Simulation summary

formula; symmetry; case; observed; functional; remark; result
AlTi2O; No. 194; -; -; SevenNet-0 (machine-learned potential); -; "Hill-averaged shear modulus GH 42.28 GPa; E_VRH 115.0 GPa; C11 177.9 GPa; C12 121.0 GPa; C13 106.5 GPa; C33 210.3 GPa"
Cu2KRbC4; No. 115; 1 + 1 superlattice; -; GGA-PBEsol; doubtful: it relaxed to a cell whose proportions differ from the given one's by over 8%; "Hill-averaged shear modulus GH 15.54 GPa; E_VRH 40.86 GPa; highest Gamma-point phonon wavenumber of the calculated cell 1966 1/cm; ν_VRH 0.315"
WVTa4; No. 47; 1 + 1 superlattice; -; PET-OMAD-S (machine-learned potential); -; "Hill-averaged shear modulus GH 36.38 GPa; E_VRH 102.5 GPa; ν_VRH 0.409; longitudinal sound velocity vl (polycrystalline) 3.840 km s⁻¹; polycrystalline shear wave velocity 1.507 km s⁻¹; θD from elastic constants 199.5 K"
Hf2MgC; No. 166; -; -; PET-MAD-S 1.6 (machine-learned potential); -; "Hill-averaged shear modulus GH 59.44 GPa; E_VRH 145.9 GPa; C11 225.0 GPa; C12 25.20 GPa; C13 38.26 GPa; C33 156.1 GPa"
CuAu-type InCuSe2; -; -; "InCuSe2 (I-42d): shear modulus 21.81 GPa (polycrystal, 295 K, from pulse-echo speeds of sound); InCuSe2 (chalcopyrite, I-42d): Young's modulus 68.8 GPa (ultrasound)"; PBEsol+D3(BJ); -; "Hill-averaged shear modulus GH 21.64 GPa; E_VRH 58.82 GPa; C11 106.7 GPa; C12 41.87 GPa; C13 60.61 GPa; C33 86.21 GPa"
Ta6AgAu; P4/mmm; 1 + 1 superlattice; -; EAM (force field); -; "Hill-averaged shear modulus GH 54.85 GPa; E_VRH 148.8 GPa; C11 222.8 GPa; C12 148.7 GPa; C13 152.1 GPa; C33 208.7 GPa"
AlHfTi6; No. 164; 2 + 2 superlattice; -; PET-OMAD-S (machine-learned potential); -; "Hill-averaged shear modulus GH 43.70 GPa; E_VRH 115.4 GPa; ν_VRH 0.320; longitudinal sound velocity vl (polycrystalline) 5.245 km s⁻¹; polycrystalline shear wave velocity 2.698 km s⁻¹; θD from elastic constants 349.6 K"
TiIrRhZn; F-43m; -; -; PET-OMat-S (machine-learned potential); -; "Hill-averaged shear modulus GH 95.41 GPa; E_VRH 248.2 GPa; highest Gamma-point phonon wavenumber of the calculated cell 233.2 1/cm; ν_VRH 0.301; longitudinal sound velocity vl (polycrystalline) 5.310 km s⁻¹; polycrystalline shear wave velocity 2.835 km s⁻¹"
AuAg; No. 57; 2 + 2 superlattice; -; SevenNet-l3i5 (machine-learned potential); -; "Hill-averaged shear modulus GH 20.79 GPa; E_VRH 58.72 GPa; ν_VRH 0.412; longitudinal sound velocity vl (polycrystalline) 3.159 km s⁻¹; polycrystalline shear wave velocity 1.220 km s⁻¹; θD from elastic constants 156.8 K"
Co2Ni3Pt3Al4; Pm; 1 + 1 superlattice; -; PET-OMat-S (machine-learned potential); -; "Hill-averaged shear modulus GH 69.84 GPa; E_VRH 184.1 GPa; ν_VRH 0.318; longitudinal sound velocity vl (polycrystalline) 4.997 km s⁻¹; polycrystalline shear wave velocity 2.582 km s⁻¹; θD from elastic constants 365.6 K"
ZrNbFe; P4/mmm; 1 + 1 superlattice; -; MACE-MPA-0 (machine-learned potential); -; "Hill-averaged shear modulus GH 32.67 GPa; E_VRH 91.16 GPa; ν_VRH 0.395; longitudinal sound velocity vl (polycrystalline) 4.918 km s⁻¹; polycrystalline shear wave velocity 2.048 km s⁻¹; θD from elastic constants 268.0 K"
Pt6PdCoSi2Ge2; No. 6; 1 + 1 superlattice; -; PET-OMat-S (machine-learned potential); -; "Hill-averaged shear modulus GH 31.52 GPa; E_VRH 88.97 GPa; highest Gamma-point phonon wavenumber of the calculated cell 408.8 1/cm; ν_VRH 0.411; longitudinal sound velocity vl (polycrystalline) 3.844 km s⁻¹; polycrystalline shear wave velocity 1.493 km s⁻¹"
AuNi4; No. 71; -; -; EAM (force field); -; "Hill-averaged shear modulus GH 49.03 GPa; E_VRH 132.2 GPa; ν_VRH 0.348; longitudinal sound velocity vl (polycrystalline) 4.220 km s⁻¹; polycrystalline shear wave velocity 2.039 km s⁻¹; θD from elastic constants 296.7 K"
rutile SnO2; -; -; shear modulus 101.8 GPa (rutile), Young's modulus 263 GPa (298 K), C11 261.7 GPa (single crystal), C12 177.2 GPa (cassiterite (rutile structure), 298 K), C13 155.5 GPa (single crystal), C33 449.6 GPa (cassiterite (rutile structure), 298 K); rigid-ion Morse (force field); -; "Hill-averaged shear modulus GH 116.7 GPa; E_VRH 296.1 GPa; C11 302.1 GPa; C12 188.0 GPa; C13 131.3 GPa; C33 421.6 GPa"
NbTaMg2Ca2N6; No. 5; 1 + 1 superlattice; -; PET-MAD-S 1.6 (machine-learned potential); -; "Hill-averaged shear modulus GH 60.36 GPa; E_VRH 156.9 GPa; highest Gamma-point phonon wavenumber of the calculated cell 806.3 1/cm; ν_VRH 0.300; longitudinal sound velocity vl (polycrystalline) 6.628 km s⁻¹; polycrystalline shear wave velocity 3.542 km s⁻¹"
WMo; No. 129; 2 + 2 superlattice; -; EAM (force field); -; "Hill-averaged shear modulus GH 138.6 GPa; E_VRH 358.9 GPa; ν_VRH 0.295; longitudinal sound velocity vl (polycrystalline) 5.695 km s⁻¹; polycrystalline shear wave velocity 3.072 km s⁻¹; θD from elastic constants 406.7 K"